DFT results

[DFT (PBEsol)] BiSb in R3m, (112̄0) biaxial strain, ε = +4.5%: V/N = 34.3 A^3/atom
[DFT (PBE)] FeTaSe4 in Cmmm (remark: not the ground state): V/N = 21.4 A^3/atom
[DFT (r2SCAN)] Zr4C3N in Pm-3m: V/N = 12.8 A^3/atom
[DFT (LDA)] In2PAs in P-4m2, +1% uniaxial strain along [001]: V/N = 26.3 A^3/atom
[DFT (PBE)] Sn₃Cu₂Ag₁₀Sb in Pm, under uniaxial strain of +1.6% in the [010] direction: V/N = 18.8 A^3/atom
[DFT (PBE)] Rb2MoO4 in C2/m, +1.5% uniaxial strain along [100]: V/N = 21.8 A^3/atom; vs lab value: unstrained Rb2MoO4 (C2/m): volume 20.24 Å³/atom (diffraction)
[DFT (PBE)] stannite-type SnZnCu₂Se₄, under uniaxial strain of -1.6% in the [100] direction: V/N = 23.9 A^3/atom; vs lab value: unstrained SnZnCu2Se4 (I-42m): volume 22.93 Å³/atom (diffraction)
[PET-OMat-S (machine-learned potential)] CoPt4Pd3Si8 in Pm, +2.4% uniaxial strain along [100]: V/N = 14.9 A^3/atom
[PBE+D3] LiC in Immm, (001) biaxial strain, ε = +1.2%: V/N = 11.7 A^3/atom; vs lab value: unstrained LiC (Immm): volume 11.99 Å³/atom (diffraction)
[MACE-MPA-0 (machine-learned potential)] Nb₂TaK₃O₉ in Cmmm, (001) biaxial strain, ε = +1.6%: V/N = 13.6 A^3/atom
[GFN1-xTB (tight binding)] ordered Ge₀.₁₂₅Si₀.₈₇₅ in R3: V/N = 20.5 A^3/atom
[DFT (r2SCAN)] InB₂As₃ in P3m1: V/N = 18.5 A^3/atom